First-principles data

crystal	symmetry	system	measured	functional	remark	calculated minimum direct band gap [eV]
hexagonal CsCdBr3(10-10) slab	-	film thickness 13.2 Å	bulk CsCdBr3 (P63/mmc): optical gap = 4.1 eV (experimental value quoted from earlier work)	PBE	-	3.032
GeSb2SeTe3	R3m	free-standing 2D crystal, 1 ML	-	r2SCAN+rVV10	-	0.580
ScAlO3	R3c	(11-20) surface, 7.6 Å film	-	vdW-DF-C09	-	3.709
orthorhombic GeS	-	free-standing 2D crystal, 1 ML	bulk GeS (Pnma): smallest direct gap = 1.6 eV (single crystal, room-temperature absorption)	rVV10	-	1.837
BaHfO2(11-20) slab	R3m	film thickness 5.5 Å	-	PBEsol	doubtful: the gap is so narrow that the bands may be crossed or inverted	0.192
SnS2	Fd-3m	-	SnS2 (P-3m1): smallest direct gap = 2.88 eV (optical measurement)	HSE06@PBE	-	2.152
wurtzite CdTe(10-10) slab	P63mc	film thickness 8.1 Å	CdTe (P63mc): band gap = 1.47 eV (film, UV-Vis absorption)	PBEsol	-	1.405
low cristobalite (SiO2)	-	(001) face, film thickness 5.3 Å	bulk SiO2 (P42/mnm): optical gap = 8.75 eV (single crystal, 290 K, optical absorption threshold)	HSE06@PBE	-	5.241
MgInAlO4	R3m	-	-	PBE	-	2.689
SnSSe	Cm	free-standing 2D crystal, 2L	-	PBE+D3	-	0.803
cotunnite-type CaH2	Pnma	(100) surface, 14.8 Å film	-	HSE06@PBE	-	4.455
CuPt-ordered InAlP2	R3m	-	Al0.5In0.5P (alloy, F-43m): smallest direct gap = 2.61 eV (film, 6e+17 carriers per cm³, p-type cladding layer in laser structure, photoreflectance)	HSE06@PBE	-	2.188